Simulation summary

| Compound | Symmetry | Method | Result | experiment |
|---|---|---|---|---|
| La2Na2PaSe6 | C2/m | r2SCAN+rVV10 | Vzz at the Na nucleus -0.156 ×10²¹ V/m²; Na quadrupolar asymmetry parameter ηQ 0.51; magnitude of the Na quadrupole coupling constant 0.392 MHz; highest nuclear quadrupole resonance frequency of sodium 0.204 MHz; Vzz at the La nucleus 5.64 ×10²¹ V/m²; La quadrupolar asymmetry parameter ηQ 0.14 | - |
| AuLaPd | Cmcm | DFT (r2SCAN) | magnitude of the Pd quadrupole coupling constant 221 MHz; highest nuclear quadrupole resonance frequency of palladium 58.9 MHz | - |
| RhSi2Y2 | P4/mbm | DFT (r2SCAN) | Vzz at the Y nucleus 2.12 ×10²¹ V/m²; Y quadrupolar asymmetry parameter ηQ 0.13; Vzz at the Rh nucleus -1.87 ×10²¹ V/m²; Rh quadrupolar asymmetry parameter ηQ 0.00; Vzz at the Si nucleus -2.91 ×10²¹ V/m²; Si quadrupolar asymmetry parameter ηQ 0.77 | - |
| Ba2FeO6U | Fm-3m | r2SCAN+U | mean Bader atomic volume of barium 22.4 Å^3; mean Bader atomic volume of iron 7.7 Å^3; mean Bader atomic volume of uranium 14.6 Å^3; mean Bader atomic volume of oxygen 13.4 Å^3 | - |
| AuPSe | Pca21 | r2SCAN+rVV10 | effective hole mass for density of states calculations 1.4 m0; NV (300 K) 4.2e+19 cm^-3; VB1–VB2 splitting 0.37 eV | - |
| GaS9SbTb4 | Aea2 | DFT (r2SCAN) | volume per atom 22.2 A^3/atom | volume 21.94 Å³/atom (293 K, diffraction) |
| GeRu2Zn2 | P4/mbm | DFT (r2SCAN) | volume-normalised absorption cross-section of a small spherical particle in water over 400–700 nm 16 μm²/μm³; volume-normalised absorption cross-section of a small spherical particle in water over 700–1350 nm 5.4 μm²/μm³ | - |
| Br6Li2TlY | R3 | r2SCAN+rVV10 shifted to the HSE06 gap | direct optical absorption onset E_onset at 1 μm⁻¹ 4.72 eV; calculated onset energy in excess of the band gap Eg 0.07 eV; direct optical absorption onset E_onset at 10 μm⁻¹ 4.75 eV; 589 nm absorption coefficient due to k-conserving transitions 0.00 per μm; ideal solar cell efficiency for a 0.5 μm thick absorber with direct absorption only 0.0 % | - |